| crystal | symmetry | theory | result | experiment |
|---|---|---|---|---|
| LiZn<sub>6</sub>AlO<sub>8</sub> | Pmn2<sub>1</sub> | DFT-HSE06 | calculated electronic band gap 3.18 eV | - |
| AgAu<sub>3</sub>Sc<sub>4</sub>O<sub>8</sub> | R-3m | DFT-r2SCAN | calculated electronic band gap 2.24 eV | - |
| GdSi62P | R3m | DFT-r2SCAN | calculated electronic band gap 0.49 eV | - |
| monoclinic Y<sub>2</sub>O<sub>3</sub> | - | r2SCAN+rVV10 | G 71 GPa; Young modulus 185 GPa | Y2O3 (Ia-3): shear modulus 67 GPa, Young's modulus 173 GPa (polycrystal, 293 K) |
| (110) Ba<sub>4</sub>Rh<sub>6</sub>O<sub>19</sub> surface | I23 | DFT-r2SCAN | surface energy σ 0.90 J m⁻² | - |
| SrRuO3 | Cmcm | DFT-r2SCAN | bulk elastic modulus 163 GPa | SrRuO3 (Pnma): bulk modulus 171.5 GPa (polycrystal, speeds of sound) |
| Al<sub>2</sub>GeSiS<sub>6</sub> | Cc | r2SCAN+rVV10 | ρ 2.48 g/cm³; decomposition energy ΔE<sub>d</sub> (compound minus competing phases) 57 meV/atom; atomization energy per atom 4.34 eV atom⁻¹ | - |
| RbTh<sub>2</sub>P<sub>3</sub> | P-3m1 | HSEsol | formation enthalpy -1.28 eV atom⁻¹ | - |